At the r2SCAN level, PbGe3O8 (space group C2/m) (+0.8% uniaxial strain along [010]) shows a V/N of 10.4 Å³/atom.
According to MACE-MPA-0 (machine-learned potential), MoMn₃S₄ (space group #215) has an enthalpy of formation of -0.48 eV per atom.
According to rVV10, Pb₄Sb₆S₁₃ (space group #1) (at 0.5 GPa) has a m_e* of 0.41 mₑ.
At the HSE06 level, Ti₃ZrNb₂GeSi₂ (space group #38) shows a density of electronic states g(E) within roughly 0.2 eV on either side of the Fermi level of 0.242 states/eV per atom.
At the r²SCAN+rVV10 level, C₂H₂Cl₄ (space group #14) (at 1 GPa) shows a V/N of 16.2 Å³/atom.
According to LDA, InGa3N3Sb (space group Cm) has a computed E_gap of 0.00 eV.
At the SevenNet-0 (machine-learned potential) level, red lead (Pb₃O₄) (+2% (100) biaxial strain) shows a V/N of 19.8 Å³/atom. When unstrained Pb3O4 (P42/mbc) is measured, the volume is 18.20 Å³/atom (293 K, diffraction).
At the PET-OMat-S (machine-learned potential) level, Nb₆V₇ (space group #166) shows an enthalpy of formation of -0.02 eV per atom.
According to MS0, MnIrCoPb (space group #216) (with the lattice vectors of MnIrCoGe) has a density of electronic states g(E) within roughly 0.2 eV on either side of the Fermi level of 0.246 states/eV per atom, a Fermi velocity averaged over the Fermi surface of 6.712 10⁵ m/s, a spin polarisation in the vicinity of the Fermi level of 84.26 % and a largest local spin magnetic moment μ_spin of 3.387 μB.
At the PBEsol+SOC level, Ti (space group Im-3m) shows a density of electronic states g(E) within roughly 0.2 eV on either side of the Fermi level of 2.152 states/eV per atom and a Fermi velocity averaged over the Fermi surface of 3.115 10⁵ m/s.
According to PBEsol+SOC, MnCoFe2Ni2 (space group P2/m) has a density of electronic states g(E) within roughly 0.2 eV on either side of the Fermi level of 1.270 states/eV per atom, a largest local spin magnetic moment μ_spin of 2.221 μB and a highest atom-resolved orbital moment m_L in absolute value of 0.043 μB.
According to MACE-MPA-0 (machine-learned potential), CaZnOS (space group #186) has a V/N of 17.7 Å³/atom.
At the LDA level, CSe₂ (space group #205) shows a computed smallest direct gap of 2.567 eV.
At the PBEsol level, Se (space group #221) (at 1.5 GPa) shows a bulk elastic modulus of 89 GPa. Experiment gives Se (P3121) at ambient pressure a bulk modulus of 8.3 GPa (298 K).
At the BLYP level, CaLa₃Au₂Si₂ (space group #1) (remark: doubtful: it includes the strain energy of another functional's geometry) shows an enthalpy of formation of -0.71 eV per atom.
At the HSE06 level, HCdOF (space group #31) shows a lattice parameter a of 3.481 Å, a b-axis lattice constant of 5.547 Å, a unit-cell edge length c of 4.860 Å, a density of 5.253 g/cc and a mean nearest-neighbor separation of 1.491 Å.
According to HSE06+BSE, ZnGa2O4 (space group Cmcm) has a R(589 nm) of 12.13 % and an optical constant n at 589 nm of 2.069. As measured, ZnGa2O4 (spinel, Fd-3m) has a refractive index of 1.948 (single crystal, at 600 nm, ellipsometry).
According to PET-OMat-S (machine-learned potential), Rh4AuIn3 (space group P4/mmm) has a stiffness matrix element C44 of 84.27 GPa, a ν (Hill average) of 0.337, an aggregate compressional wave velocity V_P of 4.394 km/s, a shear sound speed (polycrystalline) of 2.180 km/s and a Debye temperature Θ_D from the average sound velocity of 284.9 K.
According to SOGGA11, VGeO4 (space group Pmmm) has a density of electronic states g(E) within roughly 0.4 eV on either side of the Fermi level of 0.395 states/eV per atom, a spin polarisation in the vicinity of the Fermi level of 66.54 % and a largest local spin magnetic moment μ_spin of 0.981 μB.
At the r²SCAN+D3(BJ) level, TiPtSe4 (space group P2/m) (on the lattice of TiPtS4) shows a density of electronic states g(E) within roughly 0.2 eV on either side of the Fermi level of 0.178 states/eV per atom.
At the GW (G₀W₀@r²SCAN) level, SiSn (space group F-43m) (+1.5% biaxial strain in the (111) plane, other dimensions held) shows a computed E_gap of 0.80 eV.
According to r²SCAN+D3(BJ), Cu₂MoCl₆ (space group #148) has a V/N of 21.4 Å³/atom.
At the PBEsol level, Sn₃As₂Se₆ (space group #162) shows a V/N of 26.2 Å³/atom.
At the PBEsol level, Sr3Ru2O7 (space group I4/mmm) (-1.6% biaxial strain in the (001) plane) (remark: doubtful) shows a V/N of 12.7 Å³/atom. When unstrained Sr3Ru2O7 (I4/mmm) is measured, the volume is 12.96 Å³/atom (diffraction).
According to r2SCAN, La₃Pt₂Ge₂ (space group #71) has an enthalpy of formation of -1.09 eV per atom.
According to PET-MAD-S 1.6 (machine-learned potential), SnGe3Si6 (space group Imm2) has a V/N of 22.2 Å³/atom.
According to vdW-DF-cx, Li2PbSi (space group F-43m) has a minimum optical phonon frequency ω_min at the Γ point (imaginary modes negative) of 139.5 1/cm.
At the TM level, Sc₂PdAuGa₄ (space group #38) shows an enthalpy of formation of -0.71 eV per atom.
At the PBEsol+DMFT level, Co₂AuCu₂In (space group #156) shows a maximum PM-phase persistent d-shell moment of 0.771 μB, a maximum instantaneous local moment of a d shell of 1.541 μB and a m*/m_band of 2.437.
At the r2SCAN level, Zr₆ZnSb₂ (space group #189) (at 2 GPa) shows a computed E_gap of 0.00 eV.
At the r²SCAN+SOC level, Ti2Cu2GeSiSb2 (space group P-4m2) (on the lattice of Zr2Cu2GeSiSb2) shows a density of electronic states g(E) within roughly 0.2 eV on either side of the Fermi level of 0.315 states/eV per atom.
According to r2SCAN, HgMg2Zn2STe4 (space group P1) (on the lattice of HgZn2Cd2STe4) has a hole conductivity effective mass (directional harmonic mean) of 0.340 mₑ.